We ran SevenNet-0 (machine-learned potential) on GeSi5 (#51) (at p = 4.5 GPa) and found that its volume is 19.9 A^3/atom.

When Ge5Si9 (#44) (+3.38% [100]/[001] shear strain) is calculated with LDA (remark: doubtful: the gap is so narrow that the bands may be crossed or inverted), the computed lowest direct bandgap is 0.139 eV.

We ran PET-OMat-S (machine-learned potential) on Mn2Ca3O7 (#36) (+3% strain along the [001] axis, no transverse cell relaxation) and found that its strain-induced change in total energy is 5.838 meV per atom and its uniaxial tensile stress (negative in compression) is 5.193 GPa.

When AlNbAs2Cl2 (P2/m) is calculated with r2SCAN+D3(BJ), the cell parameter a is 6.220 Å, the b-axis lattice constant is 3.018 Å, the cell length c is 6.677 Å, the mass density is 4.544 g/cc, the avg. NN distance rNN is 2.527 Å and the conventional unit cell angle β is 96.82 degrees.

We ran HSE06@PBE on a two-dimensional structure of GaS (gallium monosulfide) and found that its EA is 3.45 eV.

We ran rev-vdW-DF2 on moschelite (dimercury diiodide) (at p = 2 GPa) and found that its effective mass of electrons is 0.15 m_e.

We ran MACE-MPA-0 (machine-learned potential) on SnHfCs4I12 (#166) and found that its volume is 48.8 A^3/atom.

We ran PBE on Sn2SeTe (#166) (at p = 1.5 GPa) and found that its volume is 29.1 A^3/atom.

We ran vdW-DF-C09 on ReMoSe4 (#187) (using the MoReS4 cell parameters) and found that its density of states within about 0.2 eV of the Fermi energy is 0.440 states/eV per atom.

We ran PBE on Ba2ZrOsO6 (Fm-3m) (at 1.5 GPa) and found that its total magnetic moment per atom is 0.20 μ_B/atom.

When NbBiSr2O6 (#87) (at p = 7.5 GPa) is calculated with PBEsol, the hole conductivity effective mass (directional harmonic mean) is 0.411 m_e.

Experimentally, unstrained NiZr2 (I4/mcm) has a volume of 18.32 Å³/atom (diffraction). We ran r²SCAN on C16 NiZr2 (+3% biaxial strain parallel to (001)) and found that its volume is 18.8 A^3/atom.

When β-platinic oxide (-2.4% biaxial strain parallel to (001)) is calculated with PBE, the strain-induced change in total energy is 15.55 meV per atom and the mean biaxial stress (tension positive) is -9.358 GPa.

When ZrNb3Mo2C3 (P3m1) is calculated with PBEsol, the density of states within about 0.2 eV of the Fermi energy is 0.501 states/eV per atom.

When GePb3C3Sn (#156) (at p = 6 GPa) is calculated with PBEsol, the mass density is 9.157 g/cc, the avg. NN distance rNN is 2.261 Å and the average distance from the Pb site to its first coordination shell is 2.270 Å.

When CdAu2Ca (#225) is calculated with optB88-vdW, the density of states within about 0.2 eV of the Fermi energy is 0.389 states/eV per atom, the mean carrier speed at the Fermi energy is 9.062 10⁵ m/s, the G_Hill is 17.97 GPa, the E_VRH is 49.54 GPa, the C11 is 81.27 GPa and the C12 is 61.35 GPa.

We ran PBE on AlGa2InAs4 (#8) (+1.5% strain along the [001] axis, no transverse cell relaxation) and found that its effective mass of electrons is 0.04 m_e.

When MoW2Nb (#47) is calculated with r²SCAN, the formation enthalpy is -0.08 eV per atom.

When CuCo2CrO4 (C2/m) (+1% biaxial strain in the (001) plane) is calculated with PBEsol, the density of states within about 0.2 eV of the Fermi energy is 0.253 states/eV per atom, the spin polarization near EF is 11.96 %, the maximum site-projected spin moment is 3.315 Bohr magnetons, the strain-induced change in total energy is 2.060 meV per atom and the mean biaxial stress (tension positive) is 3.483 GPa.

We ran MACE-MPA-0+D3(BJ) (machine-learned potential) on AlGaSc2O6 (#146) and found that its G_Hill is 86.84 GPa, its E_VRH is 226.7 GPa, its C11 is 334.0 GPa, its C12 is 157.3 GPa, its C13 is 117.6 GPa and its C33 is 301.0 GPa.

We ran GFN1-xTB (tight binding) on Ga4SbAs3 (P-43m) (on the lattice of In4SbAs3) and found that its K0 is 25 GPa.

When B4AsSb3 (#115) is calculated with PET-MAD-S 1.6 (machine-learned potential), the volume is 16.9 A^3/atom.

When TiCr2NbO8 (Cmmm) (at 4 GPa) is calculated with PBE, the cell parameter a is 6.443 Å, the b-axis lattice constant is 6.481 Å, the cell length c is 5.975 Å, the mass density is 4.962 g/cc, the avg. NN distance rNN is 1.947 Å and the mean distance between the chromium site and the 6 closest atoms is 1.945 Å.

We ran rev-vdW-DF2 on ScAlO3 (R32) and found that its computed lowest direct bandgap is 4.529 eV.

Experiment gives Ba3In2O6 (I4/mmm) a volume of 17.33 Å³/atom (diffraction). We ran PBEsol on Ba3In2O6 (I4/mmm) and found that its volume is 17.3 A^3/atom.

We ran PBE on TiHfN2 (#123) (using the HfZrN2 cell parameters) and found that its elastic Debye temperature θD is 544.7 K.

When HfSSe (#156) is calculated with GW (G₀W₀@LDA), the computed band gap Eg is 1.12 eV.

When VNb2TaSe8 (Cmmm) is calculated with HSE06, the computed band gap Eg is 0.00 eV.

When NbTaO5 (#107) (at p = 8 GPa) is calculated with PET-OMAD-S (machine-learned potential), the volume is 17.8 A^3/atom.

When a two-dimensional structure of AlTe (aluminium monotelluride) is calculated with r²SCAN, the EA is 3.20 eV.

When a two-dimensional structure of Bi4S3Te3 (+1% in-plane uniaxial strain perpendicular to the shortest lattice vector) is calculated with PBEsol, the effective mass of electrons is 0.11 m_e.

We ran AM05 on gamma-TiAl (P4/mmm) and found that its density of states within about 0.2 eV of the Fermi energy is 0.904 states/eV per atom, its mean carrier speed at the Fermi energy is 3.725 10⁵ m/s and its relative energy E_rel vs. the CuPt-type polymorph is -225.2 meV per atom.